| Formula | Space group | System | Functional | Result | expt. |
|---|---|---|---|---|---|
| CdMnV2O6 | Pmma | - | PBE+U | calculated Eg 1.98 eV | - |
| ZnAl2Te4 | P-4m2 | - | r²SCAN+rVV10 | total magnetic moment per atom 0.00 μ_B/atom | - |
| TaNiGa | Cmcm | temperature: 1600 | PET-OMat | linear thermal expansivity α averaged over 300–1600 K in MD with a foundation potential 13.5 10⁻⁶/K; thermal expansion anisotropy (max − min over the cell axes) from 300 K to 1600 K in MD with a universal interatomic potential 7.9 10⁻⁶/K | - |
| SrCl | Fm-3m | - | PBE | total magnetic moment per atom 0.00 μ_B/atom | - |
| Mn3Br5 | Pm | - | r²SCAN+U | cell volume per atom 28.0 Å^3/atom | - |
| NaLiSO4 | Cc | - | HSE06 | cell volume per atom 12.6 Å^3/atom | NaLiSO4 (P31c): volume 11.83 Å³/atom (296 K, diffraction) |
| NaOH·2H2O | Cm | - | r²SCAN+rVV10 | formation energy -1.20 eV/atom | - |
| AlHF2 | Ima2 | - | r²SCAN | total magnetic moment per atom 0.00 μ_B/atom | - |